Task: estimate the PET-OMat-S (machine-learned potential) result for ordered Hf$_{0.6}$Zr$_{0.4}$N in R-3m (+3% uniaxial strain along [010]).
Answer: atomic volume 12.0 Å³/atom

Task: estimate the r2SCAN result for Hf$_{3}$NbO$_{8}$ in P-4m2 (+1.6% biaxial strain in the (110) plane).
Answer: atomic volume 11.1 Å³/atom

Experiment gives unstrained C (Fd-3m) a volume of 5.67 Å³/atom (diffraction).
Task: estimate the rVV10 result for carbon in R-3m (+1% uniaxial strain along [11-20]).
Answer: atomic volume 9.2 Å³/atom

Task: estimate the MACE-MPA-0 (machine-learned potential) result for ordered In$_{0.75}$Ga$_{0.25}$As in P3m1.
Answer: atomic volume 28.4 Å³/atom